First-principles data

PBEsol gives monoclinic Pb6SSe3Te2 (C2/m, monoclinic) a theoretical smallest direct gap of 0.256 eV.

HSE06 gives tetragonal CsRbSr2P2 (P4mm, tetragonal) (using the CsRbSr2As2 cell parameters) a theoretical smallest direct gap of 1.715 eV.

PBEsol predicts that 10H-SiC (P3m1) (at 8 GPa) has a theoretical smallest direct gap of 3.016 eV. In the lab, SiC (3C, F-43m) at ambient pressure shows a smallest direct gap of 6.0 eV (298 K).

HSE06 predicts that trigonal InGaAlN3 (P3m1, trigonal) (under uniaxial strain of -1% in the [0001] direction) has a theoretical smallest direct gap of 2.025 eV.

GW (G0W0 from r²SCAN) gives YCuSnSe2S (Cc) (+2.4% biaxial strain in the (100) plane) a theoretical smallest direct gap of 1.917 eV.

vdW-DF-C09 gives trigonal RbMgSbI6 (P312, trigonal) (remark: doubtful: it relaxed to a cell whose proportions differ from the given one's by over 8%) a theoretical smallest direct gap of 2.262 eV.

HSE06 gives YCuOTe (P4/nmm) a theoretical smallest direct gap of 2.765 eV.

r2SCAN gives orthorhombic Pb2ZnS3 (Cmcm, orthorhombic) (using the Pb2CdS3 cell parameters) a theoretical smallest direct gap of 1.418 eV.

HSE06 gives hexagonal RbNbTe2 (P-6m2, hexagonal) a theoretical smallest direct gap of 0.881 eV.

LDA gives monoclinic Bi2Sb2SSeTe4 (Cm, monoclinic) (under uniaxial strain of +2% in the [001] direction) a theoretical smallest direct gap of 0.331 eV.

HISS gives hexagonal potassium iodate (P6_3, hexagonal) a theoretical smallest direct gap of 6.577 eV. Experiment gives KIO3 (P1) an optical gap of 4.02 eV (single crystal, 298 K, optical absorption edge).

HSE06 gives tetragonal Al3P2Sb (I-4m2, tetragonal) (ε_biax = -2% in the (001) plane) a theoretical smallest direct gap of 1.859 eV.

r²SCAN+D3(BJ) predicts that rhombohedral boron monoselenide (R-3m, rhombohedral) (pressure: 1.5 GPa) has a theoretical smallest direct gap of 3.162 eV.

PBEsol+D3(BJ) predicts that tetragonal Ga4AlN5 (I-4m2, tetragonal) (pressure: 8 GPa) has a theoretical smallest direct gap of 2.432 eV. When Al0.2Ga0.8N (alloy, P63mc) is measured, the optical gap is 3.88 eV (film, n-type, on sapphire, from transmission cut-off near 320 nm, nominal composition, optical transmission).

QSGW gives AuCN (R3m) a theoretical smallest direct gap of 6.676 eV.

LMBJ gives rhombohedral CdInPTe (R3m, rhombohedral) a theoretical smallest direct gap of 0.621 eV.

HSE06 predicts that tetragonal Zn2GeSiN4 (I-4, tetragonal) (ε_biax = -2% in the (001) plane) has a theoretical smallest direct gap of 4.205 eV.

PBEsol predicts that rhombohedral lithium hydride (R3m, rhombohedral) (ε_biax = -4.5% in the (0001) plane) has a theoretical smallest direct gap of 3.053 eV.

SCAN predicts that monoclinic AuAgS4 (P2/c, monoclinic) has a theoretical smallest direct gap of 1.107 eV.

r²SCAN0 predicts that trigonal GaAl2N3 (P3m1, trigonal) (pressure: 1.5 GPa) has a theoretical smallest direct gap of 5.468 eV. Experiment gives GaAl2N3 (alloy, P63mc) a band gap of 4.87 eV (film, optical transmittance and reflectance).

AM05 gives orthorhombic Ga2BN2P (Imm2, orthorhombic) (under uniaxial strain of +1% in the [001] direction) a theoretical smallest direct gap of 1.343 eV.

revPBE0+SOC predicts that RbNaCdSnS4 (I-4) has a theoretical smallest direct gap of 3.786 eV.

HSE06 predicts that LiSbS (C2/m) (at 3 GPa) (remark: doubtful) has a theoretical smallest direct gap of 0.679 eV.

LDA gives monoclinic La4S2TeSeH4 (C2/m, monoclinic) a theoretical smallest direct gap of 1.896 eV.